Crystal & Symmetry & Case & Theory & Remark & Result & lab value \\
\hline
ordered Hf0.75Ti0.25N & R-3m, rhombohedral & (0001)-plane biaxial strain: +3%, cell clamped out of plane & GGA-PBE & - & density of states within about 0.2 eV of the Fermi level 0.340 states/eV per atom & - \\
ordered CoGe0.5Si0.5 & P21, monoclinic & - & CHGNet 0.3.0 (machine-learned potential) & - & volume 11.6 Å³/atom & - \\
epsilon-Fe3N & - & - & r2SCAN+rVV10 & - & net moment 1.80 μB/atom & saturation moment per atom 1.49 μB (ε, 298 K) \\
CrCoNi2B4 & Pm, monoclinic & - & GGA-PBE & - & density of states within about 0.2 eV of the Fermi level 0.514 states/eV per atom & - \\
Hf3Mo3C2N4 & P3m1, trigonal & - & GGA-PBE & - & theoretical band gap 0.00 eV & - \\
Al3P2As & Imm2, orthorhombic & - & PET-OMAD-S (machine-learned potential) & without LO-TO splitting & top optical phonon 428 cm-1 & - \\
beta-quartz GeO2 & - & - & PW91 & - & theoretical smallest direct gap 2.603 eV & GeO2 (rutile, P42/mnm): band gap 4.68 eV (10 K, optical absorption) \\
CaSrZr2O6 & Pmm2 & - & MACE-MPA-0 (machine-learned potential) & - & energy of formation -3.33 eV/atom & - \\
ordered Hf0.25Ti0.75Si & Pmn21, orthorhombic & Pmn21 ordering, 40% unlike pairs & GGA-PBEsol & doubtful: it includes the strain energy of another functional's geometry & energy of formation -0.84 eV/atom & - \\
MgZrCSe & P3m1, trigonal & - & GGA-PBEsol & - & lowest optical phonon at the zone centre (negative if imaginary) 97.66 cm⁻¹ & - \\
ordered Al0.5Sc0.25In0.25N & I-4m2, tetragonal & - & GGA-PBEsol & - & mean electron mass 0.49 m_e & - \\
MgCd4O5 & I-4 & - & MACE-MPA-0 (machine-learned potential) & - & lowest optical phonon at the zone centre (negative if imaginary) 80.17 cm⁻¹ & - \\